formula	space group	case	measured	theory	remark	computed lowest direct band-gap energy E_dir [eV]
rhombohedral Al3ScO6	R-3, no. 148	-	-	HSE03	-	6.913
monoclinic Sc2GeSiO7	Cm, no. 8	-	-	DFT-PBE	-	4.667
tetragonal tungsten triselenide	P-421m, no. 113	-	-	HSE06@PBE	-	1.797
rhombohedral In2Ga3P5	R3m, no. 160	-	Ga0.6In0.4P (alloy, F-43m): optical gap = 1.85 eV (continuous film 3-3.5 nm thick on GaP(111), ion-implanted and annealed, light absorption edge extrapolation)	HSE03	-	1.324
B1 yttrium(III) nitride	-	-	smallest direct gap = 1.45 eV (powder, optical absorption edge)	DFT-PBEsol	doubtful: the gap is so narrow that the bands may be crossed or inverted	0.528
ferroelectric lithium metaniobate	-	-3% uniaxial strain along [11-20]	unstrained LiNbO3 (R3c): smallest direct gap = 4.12 eV (optical absorption)	PBE0@PBE	-	6.073
monoclinic SrBaSb4O12	P2/m, no. 10	+2.25% uniaxial strain along [100], other dimensions held	-	vdW-DF2	-	2.702
trigonal GaScN2	P3m1, no. 156	on the lattice of InGaN2	-	DFT-PBE	-	1.911
beta-trisilicon tetranitride	-	-0.8% uniaxial strain along [0001]	unstrained Si3N4 (γ, spinel, Fd-3m): band gap = 5.05 eV (direct)	GFN1-xTB (tight binding)	-	5.131
monoclinic Al2Ga4InYN8	Pm, no. 6	-2.4% uniaxial strain along [100]	-	PBE0@PBE	-	3.362
scrutinyite-type tin(IV) oxide	-	-	SnO2 (Pbcn): band gap = 3.74 eV (film, optical transmission)	HSE06@PBE	-	2.608
CuAu-I GaAlAs2	-	-	-	GW (G0W0 from PBE)	-	1.944
orthorhombic Sn2CdMgO6	Pmn21, no. 31	-	-	SCAN	-	2.140
MgZn2O3	Imm2	-2.4% uniaxial strain along [001]	MgZn2O3 (alloy, P63mc): band gap = 3.99 eV (film, optical transmission)	HSE06@PBE	-	3.300
trigonal HgMg3S4	P3m1, no. 156	-	-	SCAN	-	1.657
NaLa2TaO6	P21/c	-	-	HSE06@PBE	-	6.295
beta-zinc pyrovanadate	C2/m, no. 12	-2.4% uniaxial strain along [100]	-	GW (G0W0 from PBE)	-	3.791
baddeleyite (zirconium(IV) oxide)	-	+1.5% biaxial strain in the (001) plane, other dimensions held	unstrained ZrO2 (monoclinic, P21/c): smallest direct gap = 5.3 eV (electron energy loss spectroscopy)	DFT-PBE	-	3.643
trigonal In3P2As	P3m1, no. 156	-	-	hybrid DFT (HSE06)	-	0.528
GaAl6N7	R3m	at 5 GPa	-	PBE+D3	-	3.446
Cd2SeTe	R3m	-2.4% biaxial strain in the (0001) plane	-	HSE06@PBE	-	0.822
rhombohedral Bi3SbTe6	R3m, no. 160	-1.5% biaxial strain in the (0001) plane, other dimensions held	-	rev-vdW-DF2	-	0.209
orthorhombic TiZrHf2O8	C222, no. 21	+3.6% biaxial strain in the (001) plane, other dimensions held	-	HSE06+D3(BJ)-ATM	-	4.447
InSbS3	-	sheet	-	DFT-PBE	-	1.861
tetragonal lanthanum oxytelluride	I4/mmm, no. 139	+2% biaxial strain in the (001) plane	-	GW (G0W0 from PBEsol)	-	3.553
HgZnSTe	P3m1	+1.5% biaxial strain in the (0001) plane, other dimensions held	-	hybrid DFT (HSE06)	-	0.557
rhombohedral HgZnSSe	R3m, no. 160	+1% biaxial strain in the (0001) plane	-	HSE06@PBE	-	1.190
cubic Mg4Se3S	Pm-3m, no. 221	+3.6% shear strain between [001] and [110]	-	PBE0@PBE	-	3.264
monoclinic SnSi2O6	C2, no. 5	-	-	DFT (LDA)	-	3.229
La3Y3TaNbO14	P1	-	-	DFT (LDA)	-	3.307
tetragonal SnZrSrBaO6	P42/m, no. 84	-	-	DFT-PBE	-	4.145
In2Ga2SSe3	-	sheet	-	DFT (r2SCAN)	-	2.172